Simulation summary

rVV10 gives C5Cl3MnO5Sn (P21/c) (+2% biaxial strain in the (001) plane, other dimensions held) a CBM effective mass of 1.86 mₑ.
Experiment gives Ir (Fm-3m) a volume of 14.15 Å³/atom (diffraction). PBEsol gives fcc Ir (Fm-3m, cubic) a volume per atom of 14.1 Å³ per atom.